First-principles data

formula  space group  case  method  remark  result  experimental value
TiWC  #156  -  GGA-PBE  -  density of states within about 0.2 eV of the Fermi level 0.323 states/eV per atom; mean Fermi velocity 2.213 10⁵ m/s  -
In2AlP3  #119  -  PET-OMAD-S (machine-learned potential)  without LO-TO splitting  highest zone-center phonon 404 cm⁻¹  -
NiCuAl  #156  -  MACE-MPA-0 (machine-learned potential)  -  formation energy -0.16 eV per atom  -
AlB2-type ScB2  #191  -  GGA-PBEsol  without LO-TO splitting  highest zone-center phonon 768 cm⁻¹  -
TaNbC2  #123  -  PET-MAD-S 1.6 (machine-learned potential)  -  bulk modulus 235 GPa  -
YAu2Sn  #225  -  GGA-PBEsol  -  volume 20.8 Å³ per atom  -
CuInTe2  I-42d  -  PBE0  -  computed band gap 1.35 eV  band gap 0.95 eV (chalcopyrite, 298 K)
AgZnP  #216  -  r²SCAN  -  density 6.402 g/cm³; mean distance to the nearest neighbour 2.581 Å; lattice constant a 5.962 Å; mean distance from the Ag site to its 4 nearest neighbours 2.581 Å  -
NaCl-type CaSe  -  pressurized to 3 GPa  GGA-PBEsol  -  bulk modulus 63 GPa  CaSe (Fm-3m) at ambient pressure: bulk modulus 51 GPa (equation of state)
hcp Li  P63/mmc  +3% uniaxial strain along [0001], other dimensions held  r²SCAN  -  density of states within about 0.2 eV of the Fermi level 0.452 states/eV per atom; mean Fermi velocity 8.613 10⁵ m/s; Drude plasma energy (mean over directions) 6.740 eV; Drude plasma energy (in the basal plane) 6.822 eV; Drude plasma energy (along c) 6.573 eV; resistivity times mean free path, ρλ (mean over directions) 10.01 10⁻¹⁶ Ω m²  unstrained Li (Im-3m): plasma energy 6.4 eV (by fitting optical data), plasma energy 6.4 eV (Drude fit to optical data)
GeSiC2  #115  ε_[001] = -0.5%, uniaxial  HSE06@PBE  -  computed smallest direct gap 2.635 eV  -
TiAgAl2  I-4m2  -  SevenNet-0 (machine-learned potential)  -  shear modulus (Hill average) 16.51 GPa; Young's modulus (Hill average) 46.70 GPa; elastic constant C11 112.7 GPa; elastic constant C12 108.2 GPa; elastic constant C13 65.53 GPa; elastic constant C33 119.9 GPa  -
SnS2  #122  -  MS2  -  electron effective mass 0.39 electron masses  -
rock-salt YS  #225  -  PET-OMAD-S (machine-learned potential)  -  volume 20.3 Å³ per atom  volume 20.65 Å³/atom (diffraction)
TaGa3  #221  -  GGA-PBEsol  -  density of states within about 0.2 eV of the Fermi level 0.638 states/eV per atom; elastic constant C11 120.2 GPa; elastic constant C12 131.4 GPa; elastic constant C44 41.56 GPa  -
Ti3SiRu4  Im-3m  -  GGA-PBEsol  -  volume 13.6 Å³ per atom  -
thortveitite (Sc2Si2O7)  C2/m  -  PET-OMAD-S (machine-learned potential)  -  shear modulus (Hill average) 69.82 GPa; Young's modulus (Hill average) 183.4 GPa; Poisson's ratio (Hill average) 0.314; longitudinal speed of sound in a polycrystal 8.706 km/s; transverse speed of sound in a polycrystal 4.536 km/s; elastic Debye temperature 669.8 K  Young's modulus 229 GPa (beta (type C), ceramic, 300 K, nanoindentation)
YAuGa  #194  -  PET-OMat-S (machine-learned potential)  -  bulk modulus 84 GPa  -
rock-salt TaC  #225  pressurized to 2 GPa  GGA-PBE  -  volume 11.1 Å³ per atom  TaC (Fm-3m) at ambient pressure: volume 11.04 Å³/atom (diffraction)
InAlN2  #122  -  PET-OMAD-S (machine-learned potential)  -  shear modulus (Hill average) 73.84 GPa; Young's modulus (Hill average) 192.4 GPa; elastic constant C11 221.9 GPa; elastic constant C12 136.6 GPa; elastic constant C13 133.1 GPa; elastic constant C33 213.4 GPa  -
RePt  #51  -  GGA-PBE  -  transverse speed of sound in a polycrystal 2.513 km/s; elastic Debye temperature 339.1 K  -
TaTiC2  P-6m2  -  PET-OMat-S (machine-learned potential)  -  formation energy -0.60 eV per atom  -
zinc-blende CdTe  -  -0.5% equibiaxial strain in (110)  GGA-PBEsol  -  hole mass (harmonic mean over directions) 0.135 m_e; shear modulus (Hill average) 14.00 GPa; Young's modulus (Hill average) 37.87 GPa; energy relative to the unstrained cell 0.373 meV/atom; mean in-plane stress, positive in tension -0.310 GPa  unstrained CdTe (F-43m): shear modulus 14.2 GPa; unstrained CdTe (zincblende, F-43m): hole mass 0.63 m_e (300 K), Young's modulus 37 GPa
rock-salt BaS  #225  -0.75% equibiaxial strain in (111)  GGA-PBEsol  -  lowest optical phonon at the zone centre (negative if imaginary) 149.0 cm⁻¹; mean lattice thermal conductivity at 300 K 7.797 W/(m K); lattice thermal conductivity across the c axis at 300 K 7.789 W/(m K); lattice thermal conductivity along the c axis at 300 K 7.815 W/(m K); mean lattice thermal conductivity at 300 K with a single isotope of each element 7.844 W/(m K)  -
Y3ScSb4  #221  -  GGA-PBEsol  -  bulk modulus 66 GPa  -
AuCu2  #227  -  GGA-PBEsol  -  density 13.56 g/cm³; mean distance to the nearest neighbour 2.551 Å; lattice constant a 6.822 Å; mean distance from the Au site to its 16 nearest neighbours 2.860 Å  -
CaBr2  Pnnm  on the lattice of CaCl2  GW (G₀W₀@PBE)  -  computed smallest direct gap 6.790 eV  -
La4Sb3P  #221  -  GGA-PBEsol  -  shear modulus (Hill average) 33.78 GPa; Young's modulus (Hill average) 85.68 GPa; highest zone-centre vibration of the computed cell 153.9 cm⁻¹; energy of mixing from LaP and LaSb in the Fm-3m structure 64.50 meV/atom; Poisson's ratio (Hill average) 0.268; longitudinal speed of sound in a polycrystal 4.151 km/s  -
rock-salt RbCl  Fm-3m  -  GGA-PBEsol  -  volume 35.0 Å³ per atom  volume 35.63 Å³/atom (diffraction)
Ag3Sn  #221  -  r²SCAN+D3(BJ)  -  density of states within about 0.2 eV of the Fermi level 0.280 states/eV per atom  -
RbLaO2  #166  -  GGA-PBEsol  -  density 5.517 g/cm³; mean distance to the nearest neighbour 2.576 Å; lattice constant a 3.711 Å; lattice constant c 19.41 Å; mean distance from the Rb site to its 6 nearest neighbours 2.971 Å  a = 3.739, c = 19.64 Å (diffraction)
zinc-blende CdSe  F-43m  -  Stillinger-Weber (force field)  -  volume 27.7 Å³ per atom  CdSe (P63mc): volume 28.05 Å³/atom (diffraction)